ScZr2TaO8 (No. 82)
functional: PBE
mean atomic volume: 11.4 Å³ per atom

GaVC2 (No. 186)
functional: PET-MAD-S 1.6 (machine-learned potential)
C44: 49.80 GPa
Poisson's ratio (Voigt–Reuss–Hill average): 0.327
longitudinal sound velocity vl (polycrystalline): 7.054 km/s
polycrystalline shear wave velocity: 3.577 km/s
Debye temperature ΘD from the average sound velocity: 520.9 K

NiAgIn4 (No. 97)
functional: PBEsol
density of states within about 0.2 eV of the Fermi energy: 0.483 states/eV per atom

(110)-oriented zinc-blende CdO surface, 7.3 Å film
functional: RPBE+D3
electron affinity (EA): 4.85 eV

(11-20)-oriented rhombohedral GeTe surface, 12.7 Å film
functional: PBE
surface energy σ: 0.23 J/m²

ordered AlP0.75Sb0.25 (No. 1), Si dopant on a P site (site 2 of 3), 1 in 12
functional: LDA
calculated largest energy gap near the Fermi level: 0.513 eV
calculated E_gap (HOMO-LUMO): 0.000 eV

(001)-oriented B11 TiCu surface, 5.8 Å film
functional: PBE
WF: 4.17 eV

Ga4C (R-3m)
functional: PBE
calculated bandgap energy: 0.00 eV

galena (PbS) (No. 225), (001) slab, 12.0 Å film
functional: PBE
electron affinity (EA): 3.15 eV
lab value: PbS (Fm-3m): electron affinity = 4.6 eV (300 K)

HgZnSe2 (P3m1)
functional: Stillinger-Weber (force field)
arithmetic mean of the Voigt and Reuss shear moduli: 22.50 GPa
Young's modulus (Voigt–Reuss–Hill average): 59.87 GPa
C11: 100.4 GPa
C12: 47.18 GPa
C13: 38.57 GPa
C33: 84.47 GPa

ordered W0.75Mo0.25 (No. 65)
functional: MACE-MPA-0 (machine-learned potential)
mean atomic volume: 15.9 Å³ per atom

ordered TlSe0.75S0.25 (No. 42)
functional: optB86b-vdW
remark: doubtful: the gap is so narrow that the bands may be inverted
harmonic average of the effective mass of holes over crystal directions: 0.490 m0

GeBiSbSe4 (R3m), sheet, 1 layer
functional: rev-vdW-DF2
remark: doubtful
electron affinity (EA): 5.07 eV

rock-salt InN (No. 225), neutral vacancy on the N sublattice, 32-atom cell, In-rich
functional: PBEsol
E_f: 1.65 eV

LaCu2In, (110) film, about 7 Å thick, with Pd for the outermost In
functional: PBEsol
calculated bandgap energy: 0.00 eV

InGaO3 (No. 8), Hg dopant on an In site (6-fold site), 1 in 6
functional: PBEsol
substitutional energy: 4.64 eV

MgSiO3 (No. 12)
functional: PBE
polycrystalline shear wave velocity: 4.905 km/s
Debye temperature ΘD from the average sound velocity: 741.3 K
lab value: MgSiO3 (perovskite, Pnma): transverse speed of sound = 6.69 km/s (298 K, isotropic average); MgSiO3 (phase not stated): Debye temperature = 710 K

ordered Pt3Si1.5Ge0.5 (No. 12)
functional: r2SCAN
remark: doubtful: it includes the strain energy of another functional's geometry
ΔH_mix relative to Pt3Ge2 (Cmcm) and Pt3Si2 (Cmcm): -5.765 meV per atom

ordered Sn0.5Ge0.25Si0.25 (No. 156)
functional: PBEsol
unit-cell edge length a: 4.253 angstrom
unit-cell edge length c: 14.13 angstrom

(11-20)-oriented ordered GaP0.8As0.2 surface (No. 160), 7.8 Å film
functional: PBEsol
electron affinity (EA): 4.21 eV

ordered Ba0.75Sr0.25SnO3 (No. 229)
functional: rigid-ion Morse (force field)
arithmetic mean of the Voigt and Reuss shear moduli: 91.47 GPa
Young's modulus (Voigt–Reuss–Hill average): 229.1 GPa
maximum phonon frequency at Γ (simulation cell): 758.8 cm⁻¹
ΔH_mix relative to BaSnO3 (Pm-3m) and SrSnO3 (Pm-3m): 0.753 meV per atom
Poisson's ratio (Voigt–Reuss–Hill average): 0.252
longitudinal sound velocity vl (polycrystalline): 6.294 km/s

TaMoGe2Si2 (No. 12)
functional: PBEsol
E_f: -0.38 eV per atom

(100)-oriented ordered Ga0.8Al0.2P surface (No. 82), 17.4 Å film
functional: PBEsol
electron affinity (EA): 3.54 eV

In4Te2SeS (Cm), sheet, 2 layers
functional: r2SCAN+D3(BJ)
calculated minimum vertical band gap: 1.094 eV

Hf3S5Se (No. 156), neutral native Se interstitial, 36-atom cell, from the pure elements
functional: LDA
remark: doubtful: it includes the strain energy of another functional's geometry
E_f: 1.40 eV

(100)-oriented ordered Sn0.5Si0.5O2 surface (No. 82), 5.3 Å film
functional: PBEsol
electron affinity (EA): 5.24 eV

(0001)-oriented Ti3Pb surface (No. 194), 7.1 Å film
functional: PBEsol
calculated bandgap energy: 0.00 eV

B2 AlRh (Pm-3m), Mn substituting for Al, 1 in 16
functional: AM05
density of states within about 0.4 eV of the Fermi energy: 0.274 states/eV per atom
spin polarisation in the vicinity of the Fermi level: 4.63 %
total spin magnetic moment of the cell: 4.562 μ_B
largest local magnetic moment (spin contribution): 3.656 μ_B

FeSi-type RuSi (No. 198)
functional: HSE06
remark: doubtful: the step to a band edge, which was taken from another method's bands, may not hold here
calculated bandgap energy: 0.65 eV
lab value: band gap = 0.26 eV (electrical transport)

InAlO3 (R32)
functional: PBEsol
E_f: -2.32 eV per atom

rhombohedral Ca3SiO5 (R3m)
functional: PBEsol
calculated largest energy gap near the Fermi level: 3.285 eV
calculated E_gap (HOMO-LUMO): 3.285 eV

RhCd2 (P4/mmm), neutral Rh-on-Cd antisite, under -0.8% of biaxial strain in the (001) plane, 24-atom cell
functional: PBEsol
average displacement of first-nearest-neighbor atoms away from the defect site: -0.128 angstrom
largest displacement of a host atom: 0.329 angstrom